Calculated properties

1. high-temperature clinoenstatite (MgSiO3), [100] axis strained uniaxially by +1%: GGA-PBE minimum optical phonon frequency ω_min at the Γ point (imaginary modes negative) 120.5 cm-1, ⟨ε_∞⟩ 2.779, n_avg (long-wavelength limit, mean over directions) 1.667; vs experiment: unstrained MgSiO3 (Pbca): electronic permittivity = 2.76 (along a, 60 K, polarised infrared reflectance); unstrained MgSiO3 (phase not stated): refractive index = 1.65 (at 589 nm)
2. NiRhCuAl in F-43m, No. 216: MACE-MPA-0 (machine-learned potential) minimum optical phonon frequency ω_min at the Γ point (imaginary modes negative) 141.0 cm-1
3. ordered In0.75Ga0.25P in Cm, No. 8: PET-OMat-S (machine-learned potential) minimum optical phonon frequency ω_min at the Γ point (imaginary modes negative) 52.74 cm-1
4. CaTiB4C4 in P4/m, No. 83: PET-OMat-S (machine-learned potential) minimum optical phonon frequency ω_min at the Γ point (imaginary modes negative) 122.4 cm-1